BaGe2P2 (P42mc): calculated and measured properties

Volume: expt.: 24.66 Å³/atom (diffraction) | calculated: r2SCAN+rVV10 24.69 Å³/atom; the learned potential PET-MAD, at its own relaxed structure and not DFT's 25.07 Å³/atom; GGA-PBE 25.51 Å³/atom; r²SCAN 25.05 Å³/atom
Lattice constant a: expt.: 7.618 Å (diffraction) | calculated: r²SCAN 7.661 Å
Lattice constant c: expt.: 8.5 Å (diffraction) | calculated: r²SCAN 8.538 Å
Density: expt.: 4.6 g/cm³ (single crystal, measured density) | calculated: GGA-PBE 4.48 g/cm³; r²SCAN 4.57 g/cm³; r2SCAN+rVV10 4.63 g/cm³